Calculated properties

Q: What does GGA-PBEsol give for Zn$_2$Cd$_3$Te$_5$ (I$\bar{4}$m2) (remark: without LO-TO splitting)?
A: The highest zone-center phonon frequency is 183 cm⁻¹.

Q: What does DFT-LDA give for Na$_2$PbGeTe$_2$Se$_2$ (Fmm2)?
A: The formation energy is -0.6 eV per atom.

Q: What does GGA-PBEsol give for CaMoO4 (I41/amd)?
A: The volume is 15 Å³ per atom.
When CaMoO4 (I41/a) is measured, the volume is 12.98 Å³/atom (diffraction).

Q: What does MACE-MPA-0 (machine-learned potential) give for Mg$_3$Zr$_4$Al (P4/mmm)?
A: The elastic constant C44 is 70.95 GPa and the Poisson's ratio (Hill average) is 0.368.

Task: estimate the GGA-PBEsol result for ScAlTa$_2$O$_8$ (P2/m).
Answer: bulk modulus 214 GPa

Q: What does HSE06 hybrid DFT give for HfSiGe$_2$O$_8$ (C2/m)?
A: The calculated smallest direct gap is 4.363 eV.

Q: What does r2SCAN meta-GGA give for Ga$_2$S$_2$Te (Cc) (under uniaxial strain of +3% in the [100] direction, other dimensions fixed)?
A: The lowest optical phonon at the zone centre (negative if imaginary) is 54.90 cm⁻¹.

Q: What does r2SCAN meta-GGA give for La$_4$CuAu$_2$Ge (Pmm2)?
A: The formation energy is -0.7 eV per atom.

Task: estimate the r2SCAN meta-GGA result for Zr2Fe2Al (Immm) (+1.5% uniaxial strain along [100]).
Answer: longest distance from Al to its first shell of neighbours 2.568 Å and mean transverse strain -0.516 %

Q: What does rSCAN give for GeAs2 (Pa-3)?
A: The density of states within about 0.4 eV of the Fermi level is 0.341 states/eV per atom.

Q: What does PET-MAD-S 1.6 (machine-learned potential) give for Ba$_3$MgAg$_2$ (P4/mmm)?
A: The lowest optical phonon at the zone centre (negative if imaginary) is 44.79 cm⁻¹.

Q: What does rVV10 give for Hf$_4$S$_7$Te (Pm)?
A: The density of states within about 0.4 eV of the Fermi level is 0.164 states/eV per atom, the shear modulus (Hill average) is 22.37 GPa, the Young's modulus (Hill average) is 55.49 GPa and the Poisson's ratio (Hill average) is 0.240.